Computed values

(010) MoPt2-type VNi₂ surface, film 8.8 angstroms in thickness by optB86b-vdW → WF 4.70 eV
(100) orthorhombic Ru₂PSb surface [Pmn2₁], film 4.7 angstroms in thickness by PBE → WF 4.59 eV
gold (Au), (111) surface, film 14.1 angstroms in thickness by PBE → WF 5.05 eV; vs lab value: work function = 5.31 eV (fcc, (111) face)
Co3Se4 [C2/m], (001) surface, 5.3 Å film by rSCAN (remark: doubtful) → WF 5.25 eV
(100) tetragonal NbRuAl₂ surface [I4̄m2], film 3.9 angstroms in thickness by PBE → WF 3.95 eV
(110) B2 GaCo surface, film 16.3 angstroms in thickness by PBEsol → WF 4.93 eV
MoP [P-6m2], (11-20) surface, 6.5 Å film by PBE → WF 4.56 eV
tetragonal PbSnO₂ [P4mm], 2D slab, 5 monolayers by rev-vdW-DF2 (remark: doubtful) → WF 5.47 eV
molybdenum (Mo), (110)-oriented film, ca. 9 Å thick, outermost molybdenum exchanged for tungsten by PBE → WF 4.83 eV
(112̄0) rhombohedral Pb₅SeTe₄ surface [R3̄m], film 6.8 angstroms in thickness by PBE (remark: doubtful) → WF 4.24 eV
(001) pyrite palladium diselenide surface, film 12.4 angstroms in thickness by WC → WF 4.95 eV; vs lab value: PdSe2 (puckered pentagonal layered, Pbca): work function = 4.88 eV (film, 20 layers, Kelvin probe force microscopy)
CoNiAl2 [P21], (001) surface, 9.1 Å film by PBEsol → WF 4.48 eV
monoclinic WMoTe₄ [Pm], 2D slab, 2 monolayers by PBE → WF 4.40 eV
(010) monoclinic Fe₂Ni₃Al₅ surface [C2/m], film 5.9 angstroms in thickness by PBE (remark: doubtful) → WF 4.89 eV
(100) tetragonal LaNi₂Ge₂ surface [I4/mmm], film 6.2 angstroms in thickness by PBEsol → WF 3.87 eV
FeAl, (110) film, about 8 Å thick, with Sn for the outermost Al by LDA → WF 4.35 eV
Cu3Al [Pmmn], (100) surface, 6.4 Å film by PBE → WF 4.73 eV
(001) orthorhombic nickel monogermanide surface [Pnma], film 8.6 angstroms in thickness by optB88-vdW → WF 4.71 eV
(112̄0) hexagonal Co₂AsI surface [P6̄m2], film 5.4 angstroms in thickness by BLYP → WF 4.45 eV
(001) B20 chromium monosilicide surface, film 11.4 angstroms in thickness by r2SCAN (remark: doubtful) → WF 4.42 eV; vs lab value: CrSi (P213): work function = 3.47 eV (298 K)
hexagonal tungsten dinitride (WN₂) [P6₃/mmc], (112̄0) surface, film 7.3 angstroms in thickness by PBE → WF 3.81 eV
(0001) hexagonal WRh₃ surface [P6₃/mmc], film 10.8 angstroms in thickness by r2SCAN → WF 5.23 eV
(110) half-Heusler yttrium platinum antimonide surface, film 6.9 angstroms in thickness by LAK (remark: doubtful) → WF 3.68 eV
(100) tetragonal Zr₂CN surface [P4/nmm], film 4.9 angstroms in thickness by PBEsol → WF 3.18 eV
(110) tetragonal CoNiCu surface [I4mm], film 8.7 angstroms in thickness by PBE → WF 4.51 eV
(110) tetragonal WMoGe₂Si₂ surface [P4mm], film 9.3 angstroms in thickness by r2SCAN → WF 4.31 eV
MoPt, (100) film, about 9 Å thick ({0001} on the underlying hexagonal axes), with Ni for the outermost Mo by PBEsol → WF 4.95 eV
La2C2IBr, sheet by r²SCAN+D4 → WF 4.62 eV
(112̄0) hexagonal NbMoN₂ surface [P6̄m2], film 8.9 angstroms in thickness by AM05 → WF 3.84 eV
1T-titanium(IV) telluride [P3̄m1], 2D slab, 4 monolayers by PBE+D3(BJ) → WF 4.83 eV; vs lab value: TiTe2 (1T-CdI2 type, P-3m1): work function = 5.5 eV ((001) face, very-low-energy electron diffraction)
(100) orthorhombic TiVO₄ surface [Pmn2₁], film 5.8 angstroms in thickness by PBE → WF 4.66 eV
NaBi, (110)-oriented film, approximately 12 Å thick, {100} in cubic notation, with lithium replacing the outermost sodium by r2SCAN → WF 4.13 eV